Computed values

## gallium hafnium niobium oxide GaHfNbO6 (#33)
HSE06 hybrid DFT results
computed band gap: 5.14 eV

## Mg-Ni compound Mg2Ni (#63)
r2SCAN meta-GGA results
mean atomic volume: 16.3 Å^3/atom
measured: Mg2Ni (P6222): volume = 17.25 Å³/atom (diffraction)